DFT results

Crystal & Symmetry & Theory & Cell volume per atom [Å³/atom] & expt. \\
\hline
Sr3Ga2O6 & P1 & r²SCAN & 16.2 & - \\
ZnCu2 & No. 164 & r2SCAN+D4 & 12.0 & - \\
V3TlO8 & No. 11 & r²SCAN & 13.7 & volume = 13.55 Å³/atom (diffraction) \\
HfSiTe & P4/nmm & r2SCAN+rVV10 & 22.1 & volume = 21.84 Å³/atom (diffraction) \\
Ni2Hf3Si3 & No. 63 & r²SCAN & 15.1 & volume = 15.35 Å³/atom (diffraction) \\
Ba2CrSbO6 & P63/mmc & r²SCAN & 13.5 & - \\
Ba3PdBi2 & Pnma & r2SCAN+rVV10 & 37.3 & - \\
Th3P2Te & No. 164 & r²SCAN & 27.3 & - \\
ScAsS & No. 62 & r²SCAN & 18.2 & - \\
SnTe5 & No. 10 & r²SCAN & 33.1 & - \\
NaCuCO7S & No. 4 & r2SCAN+rVV10 & 13.4 & - \\
Ir2Nb2GeSi & No. 14 & r²SCAN & 15.2 & - \\
Zn16CrHf7O32 & C2/m & r2SCANh & 12.4 & - \\
BiTlSe2 & No. 166 & r²SCAN & 30.2 & - \\
Hf3SiO8 & No. 215 & r2SCAN+rVV10 & 10.3 & - \\
hexagonal SnMn3 & No. 194 & r²SCAN & 16.5 & volume = 15.77 Å³/atom (diffraction) \\
Au8Ba3 & No. 71 & r²SCAN & 26.8 & - \\
TiMn2Al5 & I4/mmm & r²SCAN & 14.5 & - \\
Hf4CoAg & P4/mmm & GGA-PBEsol & 18.5 & - \\
SnIn16Pb7O40 & No. 42 & r²SCAN & 14.9 & - \\
Bi3Pd2Te & No. 164 & r2SCAN+rVV10 & 26.0 & - \\
BiNiO4 & I41md & r²SCAN & 11.6 & - \\
Ca2Pt2Si & Fdd2 & r²SCAN & 20.9 & - \\
InB3O6 & No. 5 & HSE & 12.0 & - \\